DFT results

Calculations on ordered ZnS₀.₆Se₀.₄ (R3̄m) with DFT (PBEsol) (remark: without LO-TO splitting) yield a highest-frequency Γ mode without LO–TO splitting of 282 cm^-1. With PET-MAD-S 1.6 (machine-learned potential), we obtain for LaCuSn (P6₃mc) (in the unit cell of LaAuSn) (remark: without LO-TO splitting) a highest-frequency Γ mode without LO–TO splitting of 136 cm^-1. With DFT (r2SCAN), we obtain for MnPdNi₂ (P4/mmm) (remark: without LO-TO splitting) a highest-frequency Γ mode without LO–TO splitting of 268 cm^-1. Calculations on Li₂PtO₃ (C2/m) with SevenNet-l3i5 (machine-learned potential) (remark: without LO-TO splitting) yield a highest-frequency Γ mode without LO–TO splitting of 569 cm^-1. With DFT (r2SCAN), we obtain for CaPbF₆ (Fm3̄m) (2 GPa) (remark: without LO-TO splitting) a highest-frequency Γ mode without LO–TO splitting of 607 cm^-1. With DFT (PBEsol), we obtain for rhombohedral Al₄C₃ (remark: without LO-TO splitting) a highest-frequency Γ mode without LO–TO splitting of 858 cm^-1. As measured, it has a highest zone-centre phonon of 864.4 cm⁻¹ (powder, Raman). Calculations on TiAl3-type Pd₃In (uniaxial [110] strain of +2.25%, laterally clamped) with PET-OMat-S (machine-learned potential) (remark: without LO-TO splitting) yield a highest-frequency Γ mode without LO–TO splitting of 180 cm^-1. Calculations on Sc₃As₂S (Immm) (20 GPa) with DFT (PBEsol) (remark: without LO-TO splitting) yield a highest-frequency Γ mode without LO–TO splitting of 389 cm^-1. With PET-OMat-S (machine-learned potential), we obtain for Ti3Pt (Pm-3n) (+1.5% shear strain between [001] and [110]) (remark: without LO-TO splitting) a highest-frequency Γ mode without LO–TO splitting of 327 cm^-1. With DFT (r2SCAN), we obtain for In₂AsN (P4/mmm) (remark: without LO-TO splitting) a highest-frequency Γ mode without LO–TO splitting of 261 cm^-1. Calculations on ordered Sc₀.₅Ga₀.₅BN₂ (Cmmm) with DFT (PBEsol) (remark: without LO-TO splitting) yield a highest-frequency Γ mode without LO–TO splitting of 848 cm^-1. With DFT (PBEsol), we obtain for WAs₂ (C2/m) (+0.5% (001) biaxial strain) (remark: without LO-TO splitting) a highest-frequency Γ mode without LO–TO splitting of 290 cm^-1.